First-principles data

With PET-OMat-S (machine-learned potential), we obtain for a neutral silicon monovacancy (VSi) in Sc₃NiGa₃Si₂ [P31m, #157] (27-atom supercell, elemental reference states) a formation energy of 1.37 eV. With DFT (LDA), we obtain for a neutral tin-on-silicon antisite (SnSi) (site 11 of 12) in ordered Sn₀.₁₈₇₅Ge₀.₀₆₂₅Si₀.₇₅ [Cm, #8] (32-atom host supercell) a density of states within about 0.4 eV of the Fermi level of 0.120 states/eV per atom. With DFT-r2SCAN, we obtain for Y₃In₃Se₅S [Cm, #8] (remark: doubtful) an electron effective mass of 0.59 m_e. Calculations on copper cadmium germanium sulfide (Cu₂CdGeS₄) [I-42m, #121] with DFT-HSE06 yield a median energy of the optical transitions of 6.160 eV. With SG4, we obtain for CaLa₃Pt₂ [Pmc2₁, #26] (remark: doubtful: it includes the strain energy of another functional's geometry) a formation energy of -0.71 eV/atom. Calculations on the (100) face of MgPtIn [I4mm, #107] (5.2 Å thin film) with r²SCAN+SOC yield a work function of 4.13 eV. Calculations on the (110) surface of Hf3Mn2Ir [P4/mmm] (8.9 Å film) with PET-OMat-S (machine-learned potential) yield a surface energy of 1.89 J/m2. Calculations on Cd2ZnS2Te [Cm] with DFT (LDA) yield an electron effective mass of 0.07 m_e. With DFT-PBEsol, we obtain for the (001) face of TiTa₂Ge₃Si₃ [C2, #5] (6.7 Å thin film) a surface energy of 2.36 J/m2. Calculations on the (311) surface of VPt3 [Pm-3m] (3.5 Å film) with PBEsol+DMFT yield a largest lasting moment of a d shell in the paramagnet of 1.433 μB, a largest instantaneous moment of a d shell of 2.269 μB and a mass enhancement of the quasiparticles of 1.807. With DFT-PBEsol, we obtain for Ag2CdSiSeTe3 [Cm] (remark: doubtful: it relaxed to a cell whose proportions differ from the given one's by over 8%) a volume of 29.0 Å³/atom. Calculations on a (100)-oriented film of chromium diphosphide (CrP₂) (about 7 Å thick, with tungsten in place of the outermost chromium) with MS0 yield a density of states within about 0.2 eV of the Fermi level of 0.510 states/eV per atom. Calculations on the (10-11) surface of Ni3Sn2 [R-3m] (8.8 Å film) with HISS yield a density of states within about 0.2 eV of the Fermi level of 0.415 states/eV per atom. In experiments on Sr3SiO (Pnma), the optical gap is 0.84 eV (from a Tauc plot for a direct gap, at room temperature, by diffuse reflectance, on a pressed powder). With DFT-HSE06, we obtain for a germanium dopant on a silicon site (GeSi) in Sr₃SiO [Imma, #74] (1 out of 8) a computed widest gap near the Fermi level of 0.604 eV and a computed gap between filled and empty levels of 0.604 eV. With r²SCAN+D3(BJ), we obtain for the (101) face of theta-Al₂Cu (9.4 Å thin film) a density of states within about 0.2 eV of the Fermi level of 0.372 states/eV per atom. Calculations on the (10-10) face of Cs₅CuAs₂ [R-3m, #166] (5.3 Å thin film) with BEEF-vdW (remark: doubtful: it includes the strain energy of another functional's geometry) yield a surface energy of 0.18 J/m2.